Simulation summary

| formula | symmetry | theory | average volume per atom [Å3/atom] | experiment |
|---|---|---|---|---|
| TaPt2 | I4/mmm | DFT (r2SCAN) | 16.2 | TaPt2 (Cmcm): volume = 15.90 Å³/atom (diffraction) |